First-principles data

Q: What does PBEsol give for UAsSe [P4/nmm]?
A: The a-axis lattice constant is 3.916 Å, the lattice parameter c is 8.158 Å, the ρ is 10.40 g cm⁻³ and the average nearest-neighbor distance is 2.827 Å.
Experimentally, it has a = 3.981, c = 8.371 Å (diffraction) and a density of 9.831 g/cm³ (PbFCl type, X-ray diffraction).

Task: estimate the r2SCAN result for Pd8Ga6SnGe [R3] (-0.5% biaxial strain in the (0001) plane).
Answer: a-axis lattice constant 6.977 Å, lattice parameter c 17.38 Å, ρ 9.936 g cm⁻³, average nearest-neighbor distance 2.565 Å, minimum first-shell coordination distance d_min of Pd 2.534 Å and longest Pd bond length in the first coordination shell 3.146 Å

Q: What does HSE06 give for Cu3 S3 Ta1 Te1 [#160]?
A: The a-axis lattice constant is 8.183 Å, the lattice parameter c is 9.438 Å, the ρ is 5.419 g cm⁻³, the average nearest-neighbor distance is 2.354 Å, the minimum first-shell coordination distance d_min of Te is 2.632 Å and the longest Te bond length in the first coordination shell is 2.643 Å.

Task: estimate the HSE06+D3 result for Ge1 S2 [#137] (+2% [001] uniaxial strain).
Answer: a-axis lattice constant 3.470 Å, lattice parameter c 11.69 Å, ρ 3.227 g cm⁻³, average nearest-neighbor distance 2.229 Å, minimum first-shell coordination distance d_min of S 2.229 Å and longest S bond length in the first coordination shell 2.229 Å
Experiment gives unstrained Ge1 S2 (P42/nmc) a = 3.469, c = 10.975 Å (powder, Rietveld refinement). Experiment gives unstrained Ge1 S2 (orthorhombic, Fdd2) a density of 2.94 g/cm³ (287 K).

Task: estimate the r²SCAN+D3(BJ) result for Hg3Bi2S2Cl8 [C2/m].
Answer: a-axis lattice constant 13.03 Å, unit-cell edge length b 7.427 Å, lattice parameter c 9.290 Å, ρ 5.681 g cm⁻³, average nearest-neighbor distance 2.588 Å and angle between the a and c axes of the conventional cell 117.2 deg
Measurements on Hg3Bi2S2Cl8 (C2/m) find a = 12.938, b = 7.383, c = 9.261 Å (on the paper's own axes). Measurements on Hg3Bi2S2Cl8 (monoclinic) find a density of 5.744 g/cm³ (calculated from X-ray cell).

Task: estimate the r2SCAN result for Rh [R-3m] (at 3 GPa).
Answer: a-axis lattice constant 2.684 Å, lattice parameter c 19.70 Å, ρ 12.51 g cm⁻³, average nearest-neighbor distance 2.672 Å, minimum first-shell coordination distance d_min of Rh 2.672 Å and longest Rh bond length in the first coordination shell 2.701 Å
Experiment gives Rh (Fm-3m) at ambient pressure a density of 12.42 g/cm³ (initial density of shock-test samples).

Q: What does r2SCAN give for SrCaMgAl7 [P-4m2] (at 2 GPa)?
A: The a-axis lattice constant is 4.343 Å, the lattice parameter c is 22.74 Å, the ρ is 2.640 g cm⁻³, the average nearest-neighbor distance is 2.754 Å, the minimum first-shell coordination distance d_min of Ca is 3.305 Å and the longest Ca bond length in the first coordination shell is 3.620 Å.

Q: What does r2SCAN give for Al5 Co3 Ge1 Ru3 [#35]?
A: The a-axis lattice constant is 4.138 Å, the unit-cell edge length b is 12.42 Å, the lattice parameter c is 5.773 Å, the ρ is 7.695 g cm⁻³ and the average nearest-neighbor distance is 2.494 Å.

Task: estimate the r²SCAN+rVV10 result for O3 Pb1 Sn1 [#12] ((001) plane strained biaxially by -0.75%).
Answer: a-axis lattice constant 14.12 Å, unit-cell edge length b 3.225 Å, lattice parameter c 7.601 Å, ρ 8.243 g cm⁻³, average nearest-neighbor distance 2.097 Å and minimum first-shell coordination distance d_min of Sn 2.038 Å
Measurements on unstrained O3 Pb1 Sn1 (phase not stated) find a density of 8.1 g/cm³.

Q: What does PBEsol give for Ho1 Po1 [#139] ((001) plane strained biaxially by +1%)?
A: The a-axis lattice constant is 4.521 Å, the lattice parameter c is 6.405 Å, the ρ is 9.487 g cm⁻³, the average nearest-neighbor distance is 3.179 Å and the minimum first-shell coordination distance d_min of Ho is 3.179 Å.

Q: What does HSE06+D3 give for Cl1 Ge1 H3 [#36] (under 2 GPa)?
A: The a-axis lattice constant is 6.731 Å, the unit-cell edge length b is 5.274 Å, the lattice parameter c is 7.960 Å, the ρ is 2.611 g cm⁻³, the average nearest-neighbor distance is 1.648 Å and the minimum first-shell coordination distance d_min of Ge is 1.509 Å.

Task: estimate the PBEsol result for Ba2 Ni1 O6 Pt1 [#156].
Answer: a-axis lattice constant 5.620 Å, lattice parameter c 5.144 Å, ρ 7.369 g cm⁻³ and average nearest-neighbor distance 2.078 Å

Task: estimate the r2SCAN result for Ba3 O7 Ti2 [#44].
Answer: a-axis lattice constant 4.002 Å, unit-cell edge length b 21.30 Å, lattice parameter c 4.037 Å, ρ 5.981 g cm⁻³ and average nearest-neighbor distance 2.150 Å

Q: What does r2SCAN give for Al1 Ti5 [#65] ((001) plane strained biaxially by +1.6%)?
A: The a-axis lattice constant is 4.133 Å, the unit-cell edge length b is 12.46 Å, the lattice parameter c is 3.975 Å, the ρ is 4.320 g cm⁻³, the average nearest-neighbor distance is 2.865 Å and the minimum first-shell coordination distance d_min of Ti is 2.863 Å.

Task: estimate the PBEsol result for Co1 Cs1 Cu1 S2 [#119] (+3% [001] uniaxial strain).
Answer: a-axis lattice constant 3.808 Å, lattice parameter c 14.23 Å, ρ 5.141 g cm⁻³, average nearest-neighbor distance 2.545 Å, minimum first-shell coordination distance d_min of Co 2.301 Å and longest Co bond length in the first coordination shell 2.301 Å

Q: What does r2SCAN give for PbGe2Si5 [Pmm2]?
A: The a-axis lattice constant is 3.998 Å, the unit-cell edge length b is 4.002 Å, the lattice parameter c is 11.39 Å, the ρ is 4.490 g cm⁻³, the average nearest-neighbor distance is 2.428 Å and the minimum first-shell coordination distance d_min of Pb is 2.601 Å.

Task: estimate the PBEsol result for Cu1 Mn1 Zn6 [#123].
Answer: a-axis lattice constant 3.881 Å, lattice parameter c 6.998 Å, ρ 8.046 g cm⁻³, average nearest-neighbor distance 2.607 Å, minimum first-shell coordination distance d_min of Zn 2.601 Å and longest Zn bond length in the first coordination shell 2.744 Å

Task: estimate the PBEsol result for B2 Fe1 Ni1 [#74].
Answer: a-axis lattice constant 2.906 Å, unit-cell edge length b 2.942 Å, lattice parameter c 14.51 Å, ρ 7.289 g cm⁻³ and average nearest-neighbor distance 1.934 Å

Task: estimate the r²SCAN+D3(BJ) result for C10H2Cl2O2S2 [P21/c] (at 4 GPa).
Answer: a-axis lattice constant 3.486 Å, unit-cell edge length b 18.95 Å, lattice parameter c 12.86 Å, ρ 2.272 g cm⁻³, average nearest-neighbor distance 1.348 Å and minimum first-shell coordination distance d_min of H 1.073 Å
As measured, C10H2Cl2O2S2 (P21/c) has a = 3.851, b = 19.822, c = 13.742 Å (single crystal, 100 K, single-crystal X-ray diffraction, on the paper's own axes).

Q: What does HSE06+D3 give for CH3Br [#36]?
A: The a-axis lattice constant is 6.637 Å, the unit-cell edge length b is 5.360 Å, the lattice parameter c is 7.834 Å, the ρ is 2.263 g cm⁻³ and the average nearest-neighbor distance is 1.256 Å.

Task: estimate the r2SCAN result for Au1 Cu5 [#189].
Answer: a-axis lattice constant 4.527 Å, lattice parameter c 4.246 Å, ρ 11.34 g cm⁻³ and average nearest-neighbor distance 2.576 Å

Q: What does r²SCAN+rVV10 give for Se8 Ta1 W3 [#187] ((0001) plane strained biaxially by -0.8%)?
A: The a-axis lattice constant is 3.320 Å, the lattice parameter c is 26.27 Å, the ρ is 9.035 g cm⁻³, the average nearest-neighbor distance is 2.545 Å, the minimum first-shell coordination distance d_min of Se is 2.537 Å and the longest Se bond length in the first coordination shell is 2.567 Å.

Task: estimate the PBEsol result for Cr2 La1 Si2 [#139] (+0.8% [110] uniaxial strain).
Answer: a-axis lattice constant 4.032 Å, lattice parameter c 10.64 Å, ρ 5.740 g cm⁻³, average nearest-neighbor distance 2.578 Å, minimum first-shell coordination distance d_min of La 3.113 Å and longest La bond length in the first coordination shell 3.338 Å

Task: estimate the PBEsol result for Cr1 Ir5 [#65] (parallel (FM) spin order).
Answer: a-axis lattice constant 3.795 Å, unit-cell edge length b 11.37 Å, lattice parameter c 3.800 Å, ρ 20.52 g cm⁻³ and average nearest-neighbor distance 2.648 Å

Task: estimate the r2SCAN result for N1 Sc2 Ti1 Zn1 [#123] (-3% [001] uniaxial strain).
Answer: a-axis lattice constant 4.397 Å, lattice parameter c 4.017 Å, ρ 4.644 g cm⁻³, average nearest-neighbor distance 2.278 Å, minimum first-shell coordination distance d_min of Ti 2.008 Å and longest Ti bond length in the first coordination shell 2.008 Å

Q: What does r2SCAN give for Bi2 Ca1 Sn2 [#166] ((10-10) plane strained biaxially by -3%)?
A: The a-axis lattice constant is 4.580 Å, the lattice parameter c is 26.59 Å, the ρ is 7.371 g cm⁻³, the average nearest-neighbor distance is 3.052 Å, the minimum first-shell coordination distance d_min of Bi is 3.009 Å and the longest Bi bond length in the first coordination shell is 3.256 Å.

Task: estimate the PBE+U result for melilite Sr2CoGe2O7.
Answer: a-axis lattice constant 8.262 Å and lattice parameter c 5.400 Å
In the lab, it shows a = 8.169, c = 5.325 Å (295 K, powder XRD).

Task: estimate the r2SCAN result for Se4 Sn1 Ta2 [#44].
Answer: a-axis lattice constant 3.456 Å, unit-cell edge length b 16.00 Å, lattice parameter c 6.068 Å, ρ 7.880 g cm⁻³, average nearest-neighbor distance 2.632 Å and minimum first-shell coordination distance d_min of Sn 2.851 Å

Task: estimate the PBEsol result for Cu1 Gd1 S1 Te1 [#166] (-0.5% [0001] uniaxial strain).
Answer: a-axis lattice constant 4.385 Å, lattice parameter c 33.18 Å, ρ 6.860 g cm⁻³, average nearest-neighbor distance 2.643 Å, minimum first-shell coordination distance d_min of S 2.661 Å and longest S bond length in the first coordination shell 2.806 Å

Task: estimate the PBEsol result for Au2 Ni1 [#12] (under 4 GPa).
Answer: a-axis lattice constant 9.307 Å, unit-cell edge length b 2.812 Å, lattice parameter c 7.228 Å, ρ 17.29 g cm⁻³, average nearest-neighbor distance 2.543 Å and minimum first-shell coordination distance d_min of Ni 2.423 Å

Q: What does r2SCAN give for Mg1 O1 Sc2 Zr1 [#123]?
A: The a-axis lattice constant is 4.447 Å, the lattice parameter c is 4.554 Å, the ρ is 4.084 g cm⁻³ and the average nearest-neighbor distance is 2.418 Å.

Task: estimate the HSE06+D3 result for CTe2 [Pbcn] (+2.4% biaxial strain in the (001) plane).
Answer: a-axis lattice constant 6.777 Å, unit-cell edge length b 8.791 Å, lattice parameter c 8.041 Å, ρ 3.705 g cm⁻³, average nearest-neighbor distance 1.895 Å and minimum first-shell coordination distance d_min of Te 1.895 Å